How well do first-principles methods describe Li2AuBi (F-43m)?

Volume
- calculated, r2SCAN meta-GGA: 19.16 Å³/atom
- calculated, r²SCAN+SOC: 19.14 Å³/atom
- calculated, PBE+D3(BJ): 18.5 Å³/atom
- calculated, PET-OMat-S (machine-learned potential): 19.77 Å³/atom
- calculated, PET-MAD-S 1.6 (machine-learned potential): 19.08 Å³/atom
- calculated, MACE-MPA-0 (machine-learned potential): 19.62 Å³/atom
- calculated, DFT (PBE): 19.63 Å³/atom
- calculated, r²SCAN+rVV10: 18.85 Å³/atom
- calculated, AM05: 19.13 Å³/atom
- calculated, DFT (PBEsol): 18.75 Å³/atom
- expt.: 18.38 Å³/atom (diffraction)

Lattice constant a
- calculated, DFT (PBE): 6.798 Å
- calculated, DFT (PBEsol): 6.689 Å
- calculated, r2SCAN meta-GGA: 6.742 Å
- expt.: 6.65 Å (fcc, 16 atoms per cell, sample contained a second phase, X-ray diffraction)